Computed values

cubic Mg6SnO8 in Fm-3m, no. 225 / MACE-MPA-0 (machine-learned potential) / shear modulus (Hill average): 81.56 GPa / Young's modulus (Hill average): 201.7 GPa / elastic constant C11: 200.9 GPa / elastic constant C12: 90.99 GPa / elastic constant C44: 106.3 GPa / Poisson's ratio (Hill average): 0.237
TaVSi2 in P2/m / TM / density of states within about 0.2 eV of the Fermi level: 0.598 states/eV per atom / mean Fermi velocity: 5.061 10⁵ m/s
orthorhombic Y2AlSi2 in Immm, no. 71, ε_biax = +1% in the (001) plane / GGA-PBEsol / volume: 20.1 Å³ per atom [experiment: unstrained Y2AlSi2 (Immm): volume = 20.17 Å³/atom (diffraction)]
tetragonal MoRu2Co in P4/mmm, no. 123 / r²SCAN / density: 11.29 g/cm³ / mean distance to the nearest neighbour: 2.643 Å / lattice constant a: 3.760 Å / lattice constant c: 3.715 Å / mean distance from the Mo site to its 12 nearest neighbours: 2.648 Å
Rb3SbTe3 in R3m / GGA-PBEsol (remark: doubtful) / static dielectric constant: 9.0
cubic VIrSn in F-43m, no. 216 / GGA-PBEsol / shear modulus (Hill average): 53.66 GPa / Young's modulus (Hill average): 146.6 GPa / elastic constant C11: 254.8 GPa / elastic constant C12: 145.6 GPa / elastic constant C44: 53.02 GPa
Mg2CuGaSe4 in I-42m, +2.4% uniaxial strain along [110], other dimensions held / GGA-PBEsol / lowest optical phonon at the zone centre (negative if imaginary): 63.88 cm⁻¹
rhombohedral ZrSHCl in R3m, no. 160, [1-100] axis strained uniaxially by +1.2% / HSE06+D3(BJ) (remark: without LO-TO splitting) / highest zone-center phonon frequency: 1419 cm⁻¹
Sr3P2 in P-3m1 / r2SCAN+D4 (remark: doubtful: it includes the strain energy of another functional's geometry) / formation energy: -1.23 eV per atom [experiment: Sr3P2 (phase not stated): formation enthalpy = -152 kcal/mol (298 K)]
tetragonal BaGaAlSe4 in P4/nbm, no. 125, ε_biax = -1.5% in the (001) plane / GGA-PBEsol / calculated band gap: 1.66 eV
tetragonal LaPdGeC in P4/nmm, no. 129 / r²SCAN / density of states within about 0.2 eV of the Fermi level: 0.369 states/eV per atom
tetragonal CrMn2Pt in P4/mmm, no. 123 / GGA-PBEsol (remark: doubtful) / lowest optical phonon at the zone centre (negative if imaginary): 140.3 cm⁻¹
orthorhombic BrF5 in Cmc21, no. 36, at a pressure of 4.5 GPa / HISS / calculated band gap: 5.62 eV
orthorhombic HfV3C2N2 in Pmmm, no. 47 / PET-MAD-S 1.6 (machine-learned potential) / shear modulus (Hill average): 139.4 GPa / Young's modulus (Hill average): 353.4 GPa / Poisson's ratio (Hill average): 0.267 / longitudinal speed of sound in a polycrystal: 7.337 km/s / transverse speed of sound in a polycrystal: 4.135 km/s / elastic Debye temperature: 640.9 K
tetragonal Mn2C in I4/mcm, no. 140 / GGA-PBEsol / volume: 8.3 Å³ per atom
monoclinic Ba2OBrI in C2/m, no. 12, constrained to the Sr2OBrI lattice / r2SCAN+D4 / static dielectric constant: 6.6
hexagonal Sc2Sn in P63/mmc, no. 194 / r²SCAN / resistivity times mean free path, ρλ (along c): 6.856 10⁻¹⁶ Ω m²
hexagonal V3N in P6322, no. 182 / PBEsol+SOC / calculated band gap: 0.00 eV [experiment: V3N (phase not stated): band gap = 0 eV (metallic, no gap)]
tetragonal InGaAsSb in P-4m2, no. 115 / PET-OMat-S (machine-learned potential) / formation energy: -0.17 eV per atom
Li2PbGeS4 in I-42m / r²SCAN / volume: 20.9 Å³ per atom
monoclinic Ag2In2TeSe3 in C2, no. 5 / r²SCAN / lowest optical phonon at the zone centre (negative if imaginary): 25.00 cm⁻¹
tetragonal ScRuCo2C in P4/mmm, no. 123, ε_biax = -2% in the (001) plane / r²SCAN / volume: 11.5 Å³ per atom
rhombohedral Sc2InAl2N5 in R3m, no. 160 / r²SCAN / formation energy: -1.32 eV per atom
Cu3CdZn2O6 in P3m1 / MACE-MPA-0 (machine-learned potential) / lowest optical phonon at the zone centre (negative if imaginary): 34.23 cm⁻¹
Ta2WMoN4 in P3m1 / r²SCAN / formation energy: -0.76 eV per atom
tetragonal BaSrMoWO8 in I-4m2, no. 119 / r²SCAN / density: 4.853 g/cm³ / mean distance to the nearest neighbour: 1.914 Å / lattice constant a: 7.857 Å / lattice constant c: 7.015 Å / mean distance from Mo to its 4 nearest neighbours: 1.766 Å / mean distance from W to its 4 nearest neighbours: 1.782 Å
tetragonal Ti4GaSi in I422, no. 97 / GGA-PBEsol / formation energy: -0.54 eV per atom
hexagonal W2GaC in P63/mmc, no. 194, at a pressure of 4.5 GPa / HSE / lowest optical phonon at the zone centre (negative if imaginary): 61.35 cm⁻¹
orthorhombic BaCa3Be2N4 in Amm2, no. 38 / HSE / formation energy: -0.81 eV per atom
BaSrZrS4 in P21/m, on the lattice of BaSrTiS4 / r²SCAN (remark: without LO-TO splitting) / highest zone-center phonon frequency: 426 cm⁻¹
tetragonal V2Ni5Pd in I4/mmm, no. 139 / GGA-PBEsol / formation energy: -0.15 eV per atom
CaCdSn2O6 in Imm2 / r2SCAN+D3(BJ) / lowest optical phonon at the zone centre (negative if imaginary): 61.38 cm⁻¹ / mean electronic relative permittivity: 4.206 / long-wavelength refractive index (mean over directions): 2.051